MACE-MPA-0 (machine-learned potential) predicts that orthorhombic ordered GaP0.2Sb0.8 in Imm2 has a shear modulus (Hill average) of 27.79 GPa and a Young's modulus (Hill average) of 70.69 GPa.
rSCAN gives cubic copper (Cu) in Fm-3m a volume of 11.5 Å³/atom. Measurements on it find a volume of 11.60 Å³/atom (diffraction).
PBE predicts that trigonal Pb2TlIr2 in P-3m1 (uniaxial strain ε = -1.2% along [0001]) (remark: doubtful: it includes the strain energy of another functional's geometry) has an energy relative to the unstrained cell of 5.641 meV/atom.
WC predicts that AlB5N3P3 in Amm2 (remark: doubtful: it includes the strain energy of another functional's geometry) has an energy of formation of -0.26 eV/atom.